DFT results

Compound, Symmetry, Case, Theory, Remark, Result, experiment
Sn2OBr2, C2/m, -, r2SCAN+rVV10, without LO-TO splitting, highest zone-center phonon frequency 612 cm-1, -
HfVSe2Te2, P2/m, on the lattice of HfZrSe2Te2, rVV10, -, lowest optical phonon at the zone centre (negative if imaginary) 60.27 cm⁻¹, -
TiTa2Sb, P4_2/mmc, -, SevenNet-0 (machine-learned potential), -, formation energy -0.2 eV/atom, -
LaPdSi, P-6m2, "+2.4% uniaxial strain along [1-100], other dimensions held", LDA (VWN), -, density of states within about 0.2 eV of the Fermi level 0.815 states/eV per atom; mean Fermi velocity 3.544 10⁵ m/s, -
KAlS2, C2/c, -, AK13, doubtful, hole mass (harmonic mean over directions) 2.751 m_e, -
Ti2Nb2Ru, R-3m, -, HSE, -, calculated band gap 0.0 eV, -
L12 Fe3Pt, Pm-3m, +1.2% biaxial strain in the (110) plane, MEAM (force field), -, lowest optical phonon at the zone centre (negative if imaginary) 139.1 cm⁻¹, -
argutite (GeO2), -, -, SCAN, -, calculated band gap 2.3 eV, band gap 4.68 eV (rutile)
Fe3Co2Pd, P2/m, -, GGA-PBEsol, -, net magnetic moment 2.0 μB/atom, -
BaPtSn2Si, I4mm, -, HISS, -, volume 24 Å³/atom, -
ordered Sc0.5Al0.5N, P4/mmm, at 6 GPa, r²SCAN, -, change in volume -2.430 %, -
ordered MgS0.25Te0.75, P3m1, -, PBEsol+U, -, mean electron effective mass 0.22 m_e, -
Ca3SeC3, Cmmm, -, optB86b-vdW, -, volume 21 Å³/atom, -
Hf4Nb4ZnIn, Cmmm, -, BEEF-vdW, -, formation energy -0.1 eV/atom, -
NbRh4Al5, P4/mmm, -, HSE, -, calculated band gap 0.0 eV, -
BeO2, Pa-3, -, LDA, -, shear modulus (Hill average) 184.7 GPa; Young's modulus (Hill average) 437.5 GPa; elastic constant C11 400.1 GPa; elastic constant C12 146.8 GPa; elastic constant C44 237.8 GPa, -
Mg2HgZn2S5, R3m, on the lattice of Mg2HgZn2Se5, GGA-PBEsol, -, lowest optical phonon at the zone centre (negative if imaginary) 30.66 cm⁻¹, -
LaRuIrGa2, I-4m2, -, PBEsol+DMFT, -, largest lasting moment of a d shell in the paramagnet 0.071 μB; largest instantaneous moment of a d shell 1.472 μB; mass enhancement of the quasiparticles 1.055, -
FeIrCu2, P4mm, -, GGA-PBEsol, not the ground state; without LO-TO splitting, highest zone-center phonon frequency 294 cm-1, -
BaCaMgTe3, Cmcm, -3% biaxial strain in the (100) plane, HSE, -, calculated band gap 2.0 eV, -
Cr2GaC, C2/m, -, r²SCAN, -, lowest optical phonon at the zone centre (negative if imaginary) 120.2 cm⁻¹, -
YTi2InC, P4/mmm, -, r2SCAN+SOC, -, formation energy -0.6 eV/atom, -
Sn2Ge5C, Cmm2, +1.6% biaxial strain in the (100) plane, GGA-PBEsol, without LO-TO splitting, highest zone-center phonon frequency 471 cm-1, -
SiO2, I4/m, -, HSE, -, calculated band gap 8.6 eV, SiO2 (phase not stated): band gap 8.6 eV
CoNi2, Fmmm, -, GGA-PBEsol, -, density of states within about 0.4 eV of the Fermi level 1.150 states/eV per atom; spin polarisation near the Fermi level -63.14 %; largest spin moment on one atom 1.701 μB, -
Pd2AuCu, P4/mmm, -, r²SCAN, -, volume 15 Å³/atom, -
MgMoO4, P21/c, -, PET-OMat-S (machine-learned potential), doubtful, shear modulus (Hill average) 8.50 GPa; Young's modulus (Hill average) 23.92 GPa; Poisson's ratio (Hill average) 0.407; longitudinal speed of sound in a polycrystal 5.393 km/s; transverse speed of sound in a polycrystal 2.135 km/s; elastic Debye temperature 239.1 K, -
Zr2TiAu, P4/mmm, -, EAM (force field), -, lowest optical phonon at the zone centre (negative if imaginary) 69.86 cm⁻¹, -
Pt2Si, I4/mmm, -, GGA-PBEsol, -, lowest optical phonon at the zone centre (negative if imaginary) 137.1 cm⁻¹; resistivity from phonons at 300 K (in the basal plane) 4.736 μΩ cm; resistivity from phonons at 300 K (along c) 3.369 μΩ cm; electron-phonon coupling constant λ 0.260; electrons' mean free path at 300 K 35.80 nm, "Pt2Si (I4/mmm): resistivity 35.2 μΩ cm (film, 295 K, four-point probe)"
Na3BaCa2P2Sb, Amm2, -, MACE-MPA-0 (machine-learned potential), -, volume 27 Å³/atom, -
K2ScO6Cl, Fm-3m, -, HSE, -, calculated smallest direct gap 2.514 eV, -
ZnTe, P6_422, "+2.25% uniaxial strain along [0001], other dimensions held", Stillinger-Weber (force field), doubtful: it relaxed to a cell whose proportions differ from the given one's by over 8%, "energy relative to the unstrained cell 8.510 meV/atom; uniaxial stress, positive in tension 4.230 GPa", -